triclinic Cr₁₂HgBa₁₇S₃₆ in P1, no. 1 was studied in HSE06 (remark: the magnetic order is undecided), where its largest atomic moment equals 2.90 μB and its magnetisation equals 0.00 T.
Mn2Rh in Cmcm was studied in r²SCAN+rVV10, where its largest atomic moment equals 3.74 μB, its magnetisation equals 0.00 T, its size of the spin polarisation at Fermi level equals 0.00 % and its lead of parallel spins over the best other order equals -303 meV per magnetic atom.
Within r²SCAN+rVV10, orthorhombic HfMgSc₂ in Pmm2, no. 25 (remark: the magnetic order is undecided) is found to have a largest atomic moment of 0.52 μB, a magnetisation of 0.04 T, a size of the spin polarisation at Fermi level of 12 % and a lead of parallel spins over the best other order of -4 meV per magnetic atom.
NaNi3O5 in Pnma was studied in r²SCAN, where its largest atomic moment equals 1.46 μB, its magnetisation equals 0.00 T and its lead of parallel spins over the best other order equals -31 meV per magnetic atom.
Within r²SCAN, monoclinic Au₄Mg₄Ba₅ in C2/m, no. 12 (remark: the magnetic order is undecided) is found to have a largest atomic moment of 0.04 μB, a magnetisation of 0.02 T and a size of the spin polarisation at Fermi level of 2 %.
tetragonal ThCeCN in P4/mmm, no. 123 was studied in r²SCAN (remark: the magnetic order is undecided), where its largest atomic moment equals 0.58 μB, its magnetisation equals 0.00 T, its size of the spin polarisation at Fermi level equals 0.00 % and its lead of parallel spins over the best other order equals -3 meV per magnetic atom.
orthorhombic Fe₂CaB₆ in Immm, no. 71 was studied in r²SCAN, where its largest atomic moment equals 1.44 μB, its magnetisation equals 0.00 T, its size of the spin polarisation at Fermi level equals 0.00 % and its lead of parallel spins over the best other order equals -66 meV per magnetic atom.
C14 Fe₂Hf in P6₃/mmc, no. 194 was studied in r²SCAN, where its largest atomic moment equals 2.56 μB, its magnetisation equals 0.98 T, its size of the spin polarisation at Fermi level equals 15 % and its lead of parallel spins over the best other order equals 141 meV per magnetic atom. As measured, Fe2Hf (MgCu2 type, Fd-3m) has a saturation moment per atom of 0.973 μB.
Within r²SCAN, trigonal AlFe₄Ge in P3m1, no. 156 is found to have a largest atomic moment of 2.81 μB, a magnetisation of 1.50 T, a size of the spin polarisation at Fermi level of 57 % and a lead of parallel spins over the best other order of 29 meV per magnetic atom.
tetragonal Co₂CeGe₂ in I4/mmm, no. 139 was studied in r²SCAN, where its largest atomic moment equals 1.05 μB, its magnetisation equals 0.14 T and its size of the spin polarisation at Fermi level equals 17 %.
cubic Mg₂₃Ba₆ in Fm-3m, no. 225 was studied in r²SCAN (remark: the magnetic order is undecided), where its largest atomic moment equals 0.03 μB, its magnetisation equals 0.01 T and its size of the spin polarisation at Fermi level equals 1 %.
Within r²SCAN, Mg2CoIr5B2 in P4/mbm is found to have a largest atomic moment of 2.30 μB, a magnetisation of 0.00 T, a size of the spin polarisation at Fermi level of 0.00 % and a lead of parallel spins over the best other order of -22 meV per magnetic atom.
tetragonal MnGe₂O₆ in P4₂/mnm, no. 136 was studied in HSE06 (remark: the magnetic order is undecided), where its largest atomic moment equals 2.59 μB, its magnetisation equals 0.00 T and its lead of parallel spins over the best other order equals 0.0 meV per magnetic atom.
tetragonal Mg₄Li₁₅Ge in P4/mmm, no. 123 was studied in r²SCAN+rVV10 (remark: the magnetic order is undecided), where its largest atomic moment equals 0.04 μB, its magnetisation equals 0.02 T and its size of the spin polarisation at Fermi level equals 9 %.
Within r²SCAN+U, monoclinic Ni₂Li₃SbO₆ in C2/m, no. 12 is found to have a largest atomic moment of 1.69 μB, a magnetisation of 0.00 T and a lead of parallel spins over the best other order of -2 meV per magnetic atom. When Ni2Li3SbO6 (C2/m) is measured, the ordered moment is 1.62 μB (for Ni, low-temperature neutron powder diffraction).
Within r²SCAN+rVV10, tetragonal TcK₂Br₄Cl₂ in I4/mmm, no. 139 is found to have a largest atomic moment of 2.06 μB, a magnetisation of 0.00 T and a lead of parallel spins over the best other order of -15 meV per magnetic atom.
Ti3CrCo2 in P-3m1 was studied in r²SCAN, where its largest atomic moment equals 1.39 μB, its magnetisation equals 0.26 T and its size of the spin polarisation at Fermi level equals 38 %.
Within HSE06, trigonal FeCu₃S₄ in P3m1, no. 156 (remark: the magnetic order is undecided) is found to have a largest atomic moment of 3.42 μB, a magnetisation of 0.01 T and a lead of parallel spins over the best other order of -74 meV per magnetic atom.
Within PBEsol, tetragonal Hf₁₆CuBa₁₅O₄₈ in I4mm, no. 107 (remark: the magnetic order is undecided) is found to have a largest atomic moment of 0.54 μB, a magnetisation of 0.01 T and a lead of parallel spins over the best other order of 0.0 meV per magnetic atom.
V4SiSe4S4 in F-43m was studied in r²SCAN+rVV10 (remark: the magnetic order is undecided), where its largest atomic moment equals 1.30 μB and its magnetisation equals 0.00 T.
monoclinic Fe₇Si₄O₁₆ in P2₁/c, no. 14 was studied in r²SCAN, where its largest atomic moment equals 3.71 μB, its magnetisation equals 0.00 T and its lead of parallel spins over the best other order equals -38 meV per magnetic atom.
tetragonal MoPb₃₁Se₃₂ in I4/mmm, no. 139 was studied in r²SCAN+rVV10 (remark: the magnetic order is undecided), where its largest atomic moment equals 2.40 μB, its magnetisation equals 0.02 T, its size of the spin polarisation at Fermi level equals 44 % and its lead of parallel spins over the best other order equals 0.0 meV per magnetic atom.
Within r²SCAN+U, triclinic Ti₃Ni₃Li₄Sb₂O₁₆ in P1, no. 1 is found to have a largest atomic moment of 1.68 μB, a magnetisation of 0.00 T and a lead of parallel spins over the best other order of -2 meV per magnetic atom.
monoclinic MnMg₃O₄ in C2/m, no. 12 was studied in r²SCAN+U, where its largest atomic moment equals 4.22 μB, its magnetisation equals 0.00 T and its lead of parallel spins over the best other order equals -26 meV per magnetic atom.
tetragonal SnFe₂U₂ in P4/mbm, no. 127 was studied in r²SCAN, where its largest atomic moment equals 2.12 μB and its magnetisation equals 0.14 T.
triclinic Sc₆La₁₇CaO₃₆ in P1, no. 1 was studied in HSE06 (remark: the magnetic order is undecided), where its largest atomic moment equals 0.78 μB and its magnetisation equals 0.01 T.
Within r²SCAN, rhombohedral Ni₁₅Fe₂Ca₂ in R-3m, no. 166 is found to have a largest atomic moment of 3.05 μB, a magnetisation of 0.72 T, a size of the spin polarisation at Fermi level of 67 % and a lead of parallel spins over the best other order of 20 meV per magnetic atom.
rhombohedral IrFe₃Sc₂ in R-3m, no. 166 was studied in r²SCAN, where its largest atomic moment equals 2.75 μB, its magnetisation equals 0.84 T, its size of the spin polarisation at Fermi level equals 29 % and its lead of parallel spins over the best other order equals 176 meV per magnetic atom.
monoclinic AlCe₂Ge₆ in C2/m, no. 12 was studied in r²SCAN, where its largest atomic moment equals 0.95 μB, its magnetisation equals 0.00 T, its size of the spin polarisation at Fermi level equals 0.00 % and its lead of parallel spins over the best other order equals -5 meV per magnetic atom.
hexagonal Pb₃Y₅ in P6₃/mcm, no. 193 was studied in r²SCAN (remark: the magnetic order is undecided), where its largest atomic moment equals 0.05 μB, its magnetisation equals 0.02 T, its size of the spin polarisation at Fermi level equals 2 % and its lead of parallel spins over the best other order equals 0.0 meV per magnetic atom.
triclinic Ta₇CrZn₈O₂₈ in P1, no. 1 was studied in r²SCAN (remark: the magnetic order is undecided), where its largest atomic moment equals 0.82 μB, its magnetisation equals 0.02 T and its lead of parallel spins over the best other order equals 0.0 meV per magnetic atom.
rhombohedral Co₂Fe₇Lu₃ in R-3m, no. 166 was studied in r²SCAN, where its largest atomic moment equals 2.68 μB, its magnetisation equals 1.20 T, its size of the spin polarisation at Fermi level equals 49 % and its lead of parallel spins over the best other order equals 99 meV per magnetic atom.